Crystal, Space group, Functional, Result, measured
sodium ozonide, Imm2, r²SCAN+U, volume per atom 12.9 A^3/atom, volume = 13.33 Å³/atom (diffraction)
manganese tungsten oxide, P2/c, r²SCAN+U+rVV10, modulus of rigidity 58 GPa; E 153 GPa, -